Calculated properties

Na3VS4 (space group I-43m) / r2SCAN meta-GGA / volume: 21.7 Å³/atom [expt.: Na3VS4 (P-421c): volume 22.65 Å³/atom (293 K, diffraction)]
CaClF (space group No. 62) / DFT (PBE) / volume: 21.2 Å³/atom [expt.: CaClF (P4/nmm): volume 17.23 Å³/atom (diffraction)]
K$_{4}$Ba$_{3}$V$_{4}$O$_{15}$ (space group No. 166) / r2SCAN+U / volume: 19.8 Å³/atom
As$_{3}$POS$_{5}$ (space group No. 8) / r2SCAN+D4 / volume: 25.1 Å³/atom
NiWN$_{2}$ (space group No. 194) / r2SCAN+rVV10 / volume: 9.5 Å³/atom
MnPdN (space group P4/mmm) / r2SCAN meta-GGA / volume: 11.4 Å³/atom
NaHf$_{2}$VF$_{11}$ (space group No. 12) / r2SCAN+U / volume: 14.3 Å³/atom [expt.: volume 14.25 Å³/atom (diffraction)]
LiMnIrH$_{6}$ (space group No. 216) / r2SCAN meta-GGA / volume: 8.0 Å³/atom
Hg$_{2}$O (space group No. 15) / r2SCAN+rVV10 / volume: 19.0 Å³/atom
EuRu$_{2}$Sb$_{2}$ (space group No. 139) / r2SCAN meta-GGA / volume: 22.0 Å³/atom
WFe2 (space group P63/mmc) / r2SCAN meta-GGA / volume: 12.9 Å³/atom
Ca$_{2}$TiO$_{4}$ (space group No. 139) / r2SCAN meta-GGA / volume: 12.4 Å³/atom
Ca$_{2}$PdAu (space group No. 225) / DFT (PBE) / volume: 23.2 Å³/atom
Cs3Ag2AuSb2 (space group C2/m) / r2SCAN meta-GGA / volume: 37.6 Å³/atom
VRe$_{5}$B$_{3}$ (space group No. 3), spin polarisation off / r2SCAN meta-GGA / volume: 11.3 Å³/atom
Hf$_{2}$Re$_{3}$Rh (space group No. 194) / r2SCAN meta-GGA / volume: 16.8 Å³/atom
CuCo$_{4}$S$_{4}$ (space group No. 111) / r2SCAN meta-GGA / volume: 16.1 Å³/atom
Na$_{2}$CrO$_{4}$ (space group No. 63) / r2SCAN+U / volume: 13.5 Å³/atom [expt.: volume 13.84 Å³/atom (diffraction)]
rock-salt UN / DFT (PBE) / volume: 14.4 Å³/atom [expt.: volume 14.62 Å³/atom (diffraction)]
Sr$_{4}$PbO$_{5}$ (space group No. 11) / r2SCAN+rVV10 / volume: 17.1 Å³/atom
Ba2BeH6 (space group P3m1) / r2SCAN meta-GGA / volume: 15.8 Å³/atom
ordered MnSe$_{0.5}$S$_{0.5}$ (space group No. 99) / r2SCAN meta-GGA / volume: 22.9 Å³/atom
AcPt$_{3}$B (space group No. 99) / DFT (PBE) / volume: 17.8 Å³/atom
Na$_{2}$SbO$_{3}$ (space group No. 12) / r2SCAN meta-GGA / volume: 12.4 Å³/atom